Computed values

With PBEsol, we obtain for trigonal GaAlN2 [No. 156] a mean atomic volume of 10.9 Å3/atom.
Calculations on orthorhombic Ti2SnO6 [No. 21] with PBE+U yield a mean atomic volume of 21.7 Å3/atom.
Experimentally, LiH (Fm-3m) has a volume of 8.45 Å³/atom (diffraction). Calculations on cubic lithium hydride [No. 225] with PBE+D3(BJ) yield a mean atomic volume of 7.3 Å3/atom.
Experimentally, unstrained NbNi3 (Pmmn) has a volume of 12.44 Å³/atom (diffraction). Calculations on δ-NbNi3 ((001)-plane biaxial strain: -3%) with r²SCAN yield a mean atomic volume of 11.7 Å3/atom.
Calculations on rhombohedral LaBiFe2O6 [No. 155] with PBEsol yield a mean atomic volume of 11.2 Å3/atom.
Calculations on WAl [Cmmm] with PET-OMAD-S (machine-learned potential) yield a mean atomic volume of 15.1 Å3/atom.
When Ag2O3 (Fdd2) is measured, the volume is 12.36 Å³/atom (diffraction). Calculations on Ag2O3 [Fdd2] with PET-OMat-S+D3(BJ) (machine-learned potential) yield a mean atomic volume of 12.5 Å3/atom.
Calculations on orthorhombic Ga2Al3P4As [No. 44] with MACE-MPA-0 (machine-learned potential) yield a mean atomic volume of 21.3 Å3/atom.
With PBEsol, we obtain for tetragonal Ba2S3 [No. 109] a mean atomic volume of 27.6 Å3/atom.
Calculations on GeSi7 [I-42m] (-0.5% biaxial strain in the (001) plane) with SevenNet-0 (machine-learned potential) yield a mean atomic volume of 20.6 Å3/atom.
Experimentally, unstrained ZnS (4-layer polytype, P63mc) has a volume of 19.81 Å³/atom (diffraction). Calculations on 4H-zinc sulfide [No. 186] ((0001)-plane biaxial strain: +1.5%) with LDA yield a mean atomic volume of 19.0 Å3/atom.
With MACE-MPA-0+D3(BJ) (machine-learned potential), we obtain for monoclinic W2Mo2S7Se [No. 8] (uniaxial strain ε = +0.5% along [001]) a mean atomic volume of 18.3 Å3/atom.
Calculations on monoclinic AlBAs2 [No. 12] with rev-vdW-DF2 yield a mean atomic volume of 18.4 Å3/atom.
Calculations on hexagonal Mo3ReS8 [No. 187] ((0001)-plane biaxial strain: -3%) with PBE+D3(BJ) yield a mean atomic volume of 16.5 Å3/atom.
Calculations on Co3Ni3Cu2 [Pmm2] with EAM (force field) yield a mean atomic volume of 11.2 Å3/atom.
With PET-MAD-S 1.6+D3(BJ) (machine-learned potential), we obtain for rhombohedral Cs4BiTaCl12 [No. 166] ((0001)-plane biaxial strain: -1%) a mean atomic volume of 31.0 Å3/atom.
Calculations on trigonal InAlN2 [No. 156] ((0001)-plane biaxial strain: -1.5%) with r2SCAN+rVV10 yield a mean atomic volume of 12.6 Å3/atom.
With LDA, we obtain for tetragonal CdZn2Te3 [No. 119] a mean atomic volume of 28.6 Å3/atom.
Calculations on tetragonal Pb2ZrSnO6 [No. 99] with BLYP yield a mean atomic volume of 15.4 Å3/atom.
Calculations on Mg2TiGeSe6 [R3] with PBE yield a mean atomic volume of 23.1 Å3/atom.
With PET-OMat-S (machine-learned potential), we obtain for monoclinic Mn2SeTe [No. 10] (uniaxial strain ε = +3% along [001]) a mean atomic volume of 22.7 Å3/atom.
Calculations on hexagonal InGaO2 [No. 194] with PBE+D3(BJ) yield a mean atomic volume of 13.0 Å3/atom.
Calculations on monoclinic LaScSi2O7 [No. 5] ((001)-plane biaxial strain: -1%) with PBE yield a mean atomic volume of 13.0 Å3/atom.
Calculations on orthorhombic SrCdAsBr [No. 25] with r²SCAN yield a mean atomic volume of 31.7 Å3/atom.